DFT-r2SCAN predicts that the (101) surface of AlCo6Fe5 (Immm) has a specific surface energy of 2.89 J/m2. DFT-HSE06 gives rock-salt RbCl (Fm-3m) a computed energy band gap of 6.35 eV. As measured, it has a band gap of 8.5 eV. DFT-r2SCAN gives the (105) surface of Ir2Nb2Pr (I4/mmm) a work function φ of 3.43 eV. r²SCAN+rVV10 gives ordered CdTe0.8S0.2 (R3m) a volume of 32.6 Å^3/atom. PBE0 gives SrMg2P2O8 (P-3) (non-spin-polarized) a volume of 14.4 Å^3/atom. r²SCAN+DMFT at 600 K with a fixed double counting, paramagnetic gives GaFe (R-3m) (double counting: fixed, kelvin: 600) a DMFT gap in the paramagnetic phase of 0.0 eV, a largest screened local moment along one axis from paramagnetic DMFT of 1.67 Bohr magnetons and a largest instantaneous local magnetic moment along one axis from DMFT of 2.26 Bohr magnetons. r²SCAN+rVV10 gives In2SrS4 (Pnma) a minimum swap energy ΔE_swap over pairs of unlike atoms of 2.30 eV. r²SCAN+rVV10 gives SnZnDy (P63/mmc) (remark: 4f moments left out) a magnetization M of 0.00 μ_B/atom. DFT-r2SCAN gives Pt4Ni4Fe (I4/mmm) a magnetization M of 0.90 μ_B/atom. DFT-r2SCAN predicts that InZnZr (Cmmm) has a computed energy band gap of 0.00 eV. DFT-r2SCAN predicts that the (10-12) surface of Hf2Rh3Cd (P-3m1) has a work function φ of 4.46 eV. DFT-r2SCAN predicts that Sm2BaO4 (Pnma) has a volume of 16.6 Å^3/atom.